DFT results

Pt2Se3Te in P3m1, Fe substituting for Pt (next to 3 Se and 3 Te), 12.5% Fe by DFT (LDA) → electronic density of states near the Fermi level (within about 0.4 eV) 0.611 states/eV per atom, spin polarization around the Fermi energy -3.32 %, total spin magnetic moment of the cell 0.502 μ_B, maximum local spin moment 0.769 μ_B
CTaW₂ in R3̄m, Bi on the Ta site (BiTa), 1/7 substitution by DFT-PBEsol → electronic density of states near the Fermi level (within about 0.4 eV) 0.527 states/eV per atom
CN₃NbTi₃ in R3m, (112̄0) facet, 7.6 Å thick by DFT-r2SCAN (remark: doubtful: it includes the strain energy of another functional's geometry) → γ_surf 3.0 J m-2
CdPbSSe in R3m by MACE-MPA-0+D3(BJ) (machine-learned potential) → Voigt–Reuss–Hill shear modulus 23.79 GPa, Young's modulus E in the Hill approximation 63.23 GPa, C11 88.96 GPa, C12 45.37 GPa, C13 48.82 GPa, C33 90.56 GPa
CdO₃Zn₂ in Cmc2₁, neutral O-site vacancy (VO) (site 2 of 3), 24-atom host supercell, chemical potentials taken from the elemental phases by r2SCAN+D4 (remark: doubtful: it includes the strain energy of another functional's geometry) → formation enthalpy 3.4 eV
CrNbO₄ in I4̄m2 by DFT-HSE06 → magnetization M 0.5 μ_B/atom
PdPtTe₄ in C2/m by PET-MAD-S 1.6 (machine-learned potential) → heat of formation -0.4 eV atom⁻¹
ordered MoS₁.₂₅Se₀.₂₅Te₀.₅ in Cm, sheet, thickness of 2 layers by DFT (LDA) → calculated Eg (direct) 0.743 eV
MgO₃Zn₂ in I4̄m2, neutral O-site vacancy (VO) (next to 2 Mg and 2 Zn), 30-atom supercell by vdW-DF-cx → calculated maximum bandgap in the neighbourhood of the Fermi energy 1.999 eV, calculated E_gap (HOMO-LUMO) 1.999 eV [expt.: MgO3Zn2 (alloy, P63mc): band gap 3.99 eV (film, optical transmission)]
GeSb₂Te₄ in R3̄m, (101̄1) facet, 11.0 Å thick by DFT-PBEsol → electronic density of states near the Fermi level (within about 0.2 eV) 0.492 states/eV per atom
gamma-TiCu in P4/nmm, (001) surface, 11.9 Å film by DFT-PBEsol → calculated band gap 0.0 eV
hydrophilite (CaCl₂), (010) facet, 19.2 Å thick by DFT-r2SCAN → γ_surf 0.3 J m-2
AgAl₃ in C2/m, (010) facet, 5.9 Å thick by SevenNet-0 (machine-learned potential) → γ_surf 0.7 J m-2
AsGa₂N in R3m, (112̄0) facet, 7.3 Å thick by DFT-r2SCAN (remark: doubtful: it includes the strain energy of another functional's geometry) → γ_surf 0.3 J m-2
β-Ge₃N₄ in P6₃/m, (0001) facet, 7.7 Å thick by DFT-PBEsol → γ_surf 2.2 J m-2
YScAlN3 in P3m1, O substituting for N (next to 3 Sc and 3 Y), 1 in 12 by PW91 → calculated maximum bandgap in the neighbourhood of the Fermi energy 0.453 eV, calculated E_gap (HOMO-LUMO) 0.000 eV
OSSc₂Se in P6₃mc by DFT-PBEsol → mean atomic volume 17 A^3/atom
NiCu4 in R-3m, (10-11) surface, 6.5 Å film by MACE-MPA-0 (machine-learned potential) → γ_surf 1.6 J m-2
rhombohedral Bi₂Se₃ in R3̄m, sheet, thickness of 3 layers by PBEsol+D3 → ionisation energy 5.6 eV
α-BeCl2 in Ibam by rev-vdW-DF2 → mean atomic volume 22 A^3/atom [expt.: volume 22.58 Å³/atom (diffraction)]
Ba3In2O6 in I4/mmm, (101) surface, 4.1 Å film by SevenNet-l3i5 (machine-learned potential) → γ_surf 0.6 J m-2
N₆Ti₅Zr in P3̄m1, neutral N-site vacancy (VN) (site 2 of 3), 48-atom supercell by DFT-PBEsol → electronic density of states near the Fermi level (within about 0.4 eV) 0.393 states/eV per atom
HfO₄Sn in Cmmm, (010) facet, 10.2 Å thick by DFT-PBE → ionisation energy 7.0 eV
orthorhombic TiNiSi in Pnma, (100) surface, 6.1 Å film by PET-OMat-S (machine-learned potential) → γ_surf 2.5 J m-2
ordered Ba₀.₅Ca₀.₅ZrO₃ in Imm2, (100) facet, 11.7 Å thick by MACE-MPA-0 (machine-learned potential) → γ_surf 0.9 J m-2
CdMg₂Se₄Sn in P4/mmm, In on the Cd site (InCd), 1/4 substitution by PET-OMat-S (machine-learned potential) → energy of substitution 0.2 eV
SnSSe in Cm, sheet, 2 layers by rev-vdW-DF2 (remark: doubtful) → ionisation energy 6.3 eV
Pb2SnS2Se in Cm, (010) surface, 6.4 Å film by DFT-PBE → γ_surf 0.4 J m-2
2H-GaS, sheet, thickness of 4 layers by PBEsol+D3 → ionisation energy 5.7 eV [expt.: GaS (P63/mmc): ionisation energy 6.5 eV (ultraviolet photoemission in ultrahigh vacuum)]
AlAsGa₂P₂ in P3m1 by HSEsol → calculated maximum bandgap in the neighbourhood of the Fermi energy 2.130 eV, calculated E_gap (HOMO-LUMO) 2.130 eV
ordered NiGe₀.₅Si₀.₅ in P2₁, (100) facet, 18.2 Å thick by DFT-r2SCAN → calculated band gap 0.0 eV
CrO₃Zr in Pnma, N on the O site (NO) (2-fold site), doped with 8.33% nitrogen by DFT-HSE06 (remark: not the ground state) → calculated maximum bandgap in the neighbourhood of the Fermi energy 1.115 eV, calculated E_gap (HOMO-LUMO) 0.518 eV, total spin magnetic moment of the cell 15 μ_B, maximum local spin moment 3.684 μ_B